DFT results

1. scheelite-type calcium selenate, (001) slab, 11.6 Å thick: GGA-PBEsol computed lowest direct band-gap energy E_dir 3.478 eV
2. silicon ditelluride (SiTe2) (I-42d, no. 122): PBE0@PBE computed lowest direct band-gap energy E_dir 2.545 eV
3. ordered Ga0.8Al0.2Sb (R3m, no. 160), (11-20) slab, 6.6 Å thick: PBEsol+D3 (remark: doubtful: the gap is so narrow that the bands may be crossed or inverted) computed lowest direct band-gap energy E_dir 0.428 eV; vs experiment: Ga0.8Al0.2Sb (alloy, F-43m): band gap = 0.94 eV (300 K, cast ingot, p-type 8.6e17 to 2.8e18 cm-3, optical)
4. Janus SnSSe, free-standing 2D crystal, layer number N = 1: HSE06@PBE computed lowest direct band-gap energy E_dir 2.109 eV
5. GeSb2Se4 (R3m, no. 160), free-standing 2D crystal, layer number N = 1: rSCAN computed lowest direct band-gap energy E_dir 0.510 eV
6. GeZrO4 (Cmmm, no. 65), (010) slab, 13.4 Å thick: HSE06@PBE computed lowest direct band-gap energy E_dir 3.111 eV
7. CuGaSSe (P3m1, no. 156), (11-20) slab, 3.9 Å thick: GGA-PBE computed lowest direct band-gap energy E_dir 1.584 eV; vs experiment: bulk CuGaSSe (I-42d): optical gap = 1.92 eV (absorption)
8. MoSSe (P63mc), sheet, 3 layers: PBE+D3(BJ) computed lowest direct band-gap energy E_dir 0.417 eV
9. aluminium chloride (AlCl3) (C2/m, no. 12), free-standing 2D crystal, layer number N = 1: PBE0@PBE computed lowest direct band-gap energy E_dir 7.881 eV
10. C (Fd-3m), (111) surface, 10.3 Å film, hydrogen-capped: HSE03 computed lowest direct band-gap energy E_dir 3.325 eV; vs experiment: bulk C (diamond, Fd-3m): smallest direct gap = 7.4 eV (300 K)
11. Sr2MgH6 (P-3m1, no. 164), (10-10) slab, 18.7 Å thick: GGA-PBEsol computed lowest direct band-gap energy E_dir 1.641 eV
12. RbGaF4, (100) film, about 7 Å thick (on the ordered crystal's own axes), with Br for the outermost F: DFT-LDA computed lowest direct band-gap energy E_dir 4.044 eV
13. Zn2Ti3O8 (R-3m), (0001) surface, 9.4 Å film: DFT-LDA computed lowest direct band-gap energy E_dir 2.439 eV
14. α-cristobalite silica, (100) slab, 7.4 Å thick: HSE06@PBE computed lowest direct band-gap energy E_dir 7.518 eV; vs experiment: bulk SiO2 (P42/mnm): optical gap = 8.75 eV (single crystal, 290 K, optical absorption threshold)
15. 3R-tungsten disulfide (R3m, no. 160): PBE+D3(BJ) computed lowest direct band-gap energy E_dir 1.929 eV; vs experiment: smallest direct gap = 2.06 eV (3R, 77 K, A exciton transition energy, exciton binding not added)
16. rutile HfO2 (P42/mnm), (001) surface, 8.0 Å film: PBE0@PBE computed lowest direct band-gap energy E_dir 5.569 eV; vs experiment: bulk HfO2 (monoclinic, P21/c): smallest direct gap = 5.61 eV (powder, 300 K, diffuse reflectance)